First-principles data

When HfZn2 (Fd-3m) is measured, the volume is 16.34 Å³/atom (diffraction). When C15 HfZn2 in Fd-3m is calculated with DFT (PBEsol), the volume per atom is 15.8 Å^3/atom.

When monoclinic As4Mn4NaSc in C2/m is calculated with DFT (PBEsol), the magnetic moment per atom is 0.71 μB per atom.

We ran DFT (PBEsol) on SnSi6Ge7 in R3 (+0.8% biaxial strain in the (0001) plane) (remark: doubtful) and found that its electron band mass is 0.13 m₀.

Measurements on SiC (R3m) find a volume of 10.35 Å³/atom (diffraction). When hexagonal SiC (silicon carbide) in P-6m2 is calculated with PET-MAD-S 1.6 (machine-learned potential), the volume per atom is 8.7 Å^3/atom.

We ran HSEsol on tetragonal Pb2ZrTiO6 (PZT 50/50) in P4/mmm and found that its computed smallest valence-to-conduction band gap at the same k-point is 2.776 eV.

We ran DFT (PBEsol) on tetragonal PbTiO3 in P4mm (+2.4% biaxial strain in the (001) plane) and found that its E_strain is 8.126 meV per atom.

When orthorhombic Ge9Sn in Imm2 is calculated with DFT (PBE) (remark: doubtful), the D(E) averaged from about 0.2 eV below to about 0.2 eV above E_F is 0.027 states/eV per atom.

When Ba2SnZrO6 in P4/mmm is calculated with AM05, the formation energy per atom is -2.84 eV per atom.